Simulation summary

Q: What does HSE06 give for Ca1 Cu1 La1 Ni1 (No. 38)?
A: The electronic DOS in a window of about ±0.2 eV centered on the Fermi energy is 0.594 states/eV per atom and the Fermi velocity averaged over the Fermi surface is 3.983 10⁵ m/s.

Q: What does HSE06 give for Pb1 Sr1 Te2 (No. 166) (remark: doubtful: it includes the strain energy of another functional's geometry)?
A: The formation energy per atom is -1.19 eV atom⁻¹.

Task: estimate the PBEsol result for Cu2 Ge1 Mg1 Se4 (No. 121).
Answer: compression modulus 64 GPa

Task: estimate the LDA result for Cu2 Ge1 S1 Se1 Te1 (No. 4).
Answer: atomic volume 21.2 Å^3/atom

Q: What does PBEsol give for As3 Rh4 Sb1 Se4 (No. 146)?
A: The atomic volume is 17.9 Å^3/atom.

Task: estimate the r2SCAN result for ordered Sn$_{0.75}$Ge$_{0.25}$ (No. 12).
Answer: density 5.552 g/cc, average nearest-neighbour interatomic distance 2.682 angstrom, lattice parameter a 16.64 angstrom, unit-cell edge length b 4.477 angstrom, c-axis lattice parameter 7.759 angstrom and conventional-cell β 117.5 degrees

Task: estimate the LDA result for AlTe (Fm-3m) (-0.75% uniaxial strain along [001]).
Answer: atomic volume 23.6 Å^3/atom

Q: What does GFN1-xTB (tight binding) give for ordered AlAs$_{0.75}$Sb$_{0.25}$ (No. 25) (remark: without LO-TO splitting)?
A: The top zone-centre optical mode is 358 cm^-1.

Task: estimate the rev-vdW-DF2 result for Ca3 Cl3 S1 Se2 Tl3 (No. 8) (remark: doubtful: it includes the strain energy of another functional's geometry).
Answer: ΔE$_{mix}$ vs. R3m CaTlSeCl and R3m CaTlSCl -0.137 meV/atom

Task: estimate the HISS+SOC result for C2 Ge1 Ti3 (No. 194).
Answer: calculated energy gap 0.00 eV
In experiments on it, the band gap is 0 eV (MAX phase, a metal, no gap).

Q: What does r2SCAN+D4 give for Be4 Cd1 S2 Se3 (No. 44) (+3% uniaxial strain along [010])?
A: The calculated smallest valence-to-conduction band gap at the same k-point is 2.626 eV.

Q: What does r2SCAN+D3(BJ)+SOC give for Ba1 O8 S2 Sr1 (No. 148) (at 10 GPa)?
A: The calculated energy gap is 7.41 eV.

Task: estimate the PET-OMat-S (machine-learned potential) result for CaZrRhAl (F-43m).
Answer: Voigt–Reuss–Hill shear modulus 36.67 GPa, modulus of elasticity (Hill average) 97.77 GPa, elastic tensor component C$_{11}$ 141.0 GPa, elastic tensor component C$_{12}$ 76.05 GPa, elastic tensor component C$_{44}$ 39.75 GPa and Poisson's ratio (Voigt–Reuss–Hill average) 0.333

Task: estimate the r2SCAN+SOC result for Al2 Ga1 N3 (No. 9).
Answer: calculated smallest valence-to-conduction band gap at the same k-point 3.856 eV
Measurements on Al2 Ga1 N3 (alloy, P63mc) find a band gap of 4.87 eV (film, optical transmittance and reflectance).

Task: estimate the r2SCAN result for Au1 H2 Li1 (No. 166).
Answer: atomic volume 10.7 Å^3/atom

Task: estimate the PBEsol+D3(BJ) result for Bi1 Br6 Cs1 Sr1 (No. 149) (remark: doubtful).
Answer: harmonic mean of the directional hole effective masses 7.505 m0

Task: estimate the PET-OMat-S (machine-learned potential) result for As1 Ge1 Ru2 Sr1 (No. 107) (+3% biaxial strain in the (001) plane, other dimensions held).
Answer: energy relative to the unstrained structure 26.87 meV/atom and mean in-plane stress (negative in compression) 6.944 GPa

Q: What does r2SCAN+rVV10 give for Lu2 Ni1 Si2 Zn1 (No. 25)?
A: The atomic volume is 17.3 Å^3/atom.

Task: estimate the HSE06 result for CdCN$_{2}$ (cadmium carbodiimide) (No. 122) (+0.75% biaxial strain in the (100) plane).
Answer: atomic volume 17.1 Å^3/atom
In the lab, unstrained CdCN2 (R-3m) shows a volume of 13.10 Å³/atom (diffraction).

Task: estimate the PBEsol result for Bi1 Na2 O6 Ta1 (No. 146) (at 8 GPa).
Answer: mean high-frequency relative permittivity 5.496, directionally averaged long-wavelength refractive index 2.344 and birefringence n$_{∥}$ − n$_{⊥}$ relative to the optic axis 0.025

Task: estimate the LAK result for NiSnF6 (R-3).
Answer: max. atomic spin moment m$_{s}$ 1.806 μB

Task: estimate the r2SCAN+D3(BJ) result for Hg1 I1 O6 Y1 (No. 149) (on the lattice of AcHgO6I).
Answer: static ε$_{r}$ 40.6

Q: What does LDA give for Ag1 Ba1 Ga1 Pd1 (No. 160)?
A: The atomic volume is 23.3 Å^3/atom.

Task: estimate the WC result for ordered Sn$_{0.5}$Ge$_{0.5}$ (No. 164).
Answer: atomic volume 28.7 Å^3/atom